{"compound": "BrH3I2Sr3", "space_group": "#25", "method": "r2SCAN+rVV10", "theoretical density [g/cm^3]": 4.56, "energy of cohesion [eV atom⁻¹]": 3.38}
{"compound": "Si3Te2Th4", "space_group": "#164", "method": "r2SCAN, from the Fermi surface", "average plasma frequency ω_p [eV]": 3.58}
{"compound": "cubic BN", "system": "wavelength: 1550", "experiment": "BN (hexagonal layered (hBN), P63/mmc): size of the birefringence = 0.9 (single crystal, at 250 nm, optically negative, imaging spectroscopic ellipsometry)", "method": "crystal optics for second-harmonic generation (r2SCAN's bands, shifted to HSE06's gap)", "Δn at 1550 nm": 0.000}
{"compound": "LiZnVO4", "space_group": "Cmcm", "method": "DFT-HSE06", "calculated bandgap [eV]": 4.49}